Calculated properties

[revTPSS] Si3Y (I4/mmm): volume = 17.2 Å³/atom
[r²SCAN+rVV10] CaPtSb (F-43m): volume = 23.8 Å³/atom
[r²SCAN] BaP2Zn2 (Pnma): volume = 21.2 Å³/atom; vs experiment: BaP2Zn2 (I4/mmm): volume 21.37 Å³/atom (diffraction)
[HSE06+D3] Bi2Ge2Te5 (P-3m1): volume = 29.0 Å³/atom
[r²SCAN] Ge3NbTa4 (I4/mcm): volume = 16.5 Å³/atom
[r²SCAN] Al4Zn5 (I4/mmm): volume = 15.2 Å³/atom
[HSEsol] chalcopyrite CuGaTe2: volume = 26.6 Å³/atom
[r²SCAN+rVV10] B3 AlSb: volume = 29.2 Å³/atom; vs experiment: volume 28.86 Å³/atom (diffraction)
[r²SCAN+rVV10] Rb2Te3 (Pnma): volume = 40.0 Å³/atom; vs experiment: volume 40.83 Å³/atom (diffraction)
[r²SCAN] CoFeGeTi (F-43m): volume = 12.2 Å³/atom
[r²SCAN+rVV10] Ni11Ge2Te4 (P4mm): volume = 15.1 Å³/atom
[r²SCAN] C31Hf16STi16 (P4/mmm), no spin: volume = 11.6 Å³/atom